First-principles data

Crystal; Symmetry; System; Theory; Remark; Result; experiment
In₄NPAs₂; P3m1, no. 156; -; HSE06; -; calculated electronic band gap 0.00 eV; -
In₂NP; R3m, no. 160; at p = 8 GPa; HSE06; -; calculated electronic band gap 0.00 eV; -
MgZn₅STe₃Se₂; Pm, no. 6; -; r2SCAN; -; ΔHf -0.78 eV per atom; -
Ta₄OsFe₃; P4/mmm, no. 123; -; r2SCAN; -; "single-crystal elastic constant C13 176.5 GPa; single-crystal elastic constant C33 350.6 GPa; single-crystal elastic constant C44 90.93 GPa; maximum spin magnetic moment on a single atom 1.913 μB; ν_VRH 0.331; polycrystalline longitudinal sound velocity 4.831 km/s"; -
Tl₄C₂SeS₅; C2, no. 5; -; GLLB-SC; -; calculated smallest direct gap 2.906 eV; -
cotunnite (PbCl2); Pnma; +2.25% shear strain between [010] and [100]; HSE06; -; calculated electronic band gap 4.85 eV; PbCl2 (Pnma): band gap = 4.86 eV (probably a direct gap, at an unstated temperature, from optical spectra, on microcrystals embedded in NaCl)
Pb₂YNbO₆; C2/m, no. 12; biaxially strained by +2.4% in the (001) plane; PBEsol; -; V/N 14.4 Å³ per atom; -
TiNb3S4Se4; P3m1; at 4.5 GPa; HSE06+D3(BJ); -; V/N 18.3 Å³ per atom; -
1T-hafnium diselenide; -; -; r2SCAN+D3(BJ); -; bulk modulus B 35 GPa; -
CeIrAl₄Ga₂; P4/mmm, no. 123; fixed CeIrAl₄Si₂ cell; HSE06; doubtful: a missing or small moment may come from starting with too little spin, or none; density of electronic states g(E) within roughly 0.2 eV on either side of the Fermi level 0.297 states/eV per atom; -
InZrN₂; P4/mmm, no. 123; -; HSE06; -; density of electronic states g(E) within roughly 0.4 eV on either side of the Fermi level 0.245 states/eV per atom; -
TiPtSi; P6̄2m, no. 189; -; r2SCAN; -; "G_VRH 100.3 GPa; E_VRH 258.5 GPa; single-crystal elastic constant C11 346.7 GPa; single-crystal elastic constant C12 146.7 GPa; single-crystal elastic constant C13 137.4 GPa; single-crystal elastic constant C33 297.1 GPa"; -
HfTa7; P4/mmm; -; MACE-MPA-0 (machine-learned potential); without LO-TO splitting; highest phonon wavenumber at q = 0 (without LO–TO splitting) 141 cm-1; -
Ti3STe5; P3m1; -; HSE06+D3(BJ); -; calculated electronic band gap 0.00 eV; -
B19 MoRh; Pmma, no. 51; +2.4% uniaxial deformation along [100]; r2SCAN; -; "unit-cell parameter a 4.514 Å; b-axis length 2.726 Å; unit-cell parameter c 4.779 Å; theoretical density 11.23 g/cc; average distance from each atom to its closest neighbor 2.726 Å; distance from molybdenum to the closest atom in its first coordination shell 2.726 Å"; -
TiTaPt₂AlCu₃; Pmm2, no. 25; biaxially strained by -1% in the (001) plane; OFR2; -; density of electronic states g(E) within roughly 0.2 eV on either side of the Fermi level 0.618 states/eV per atom; -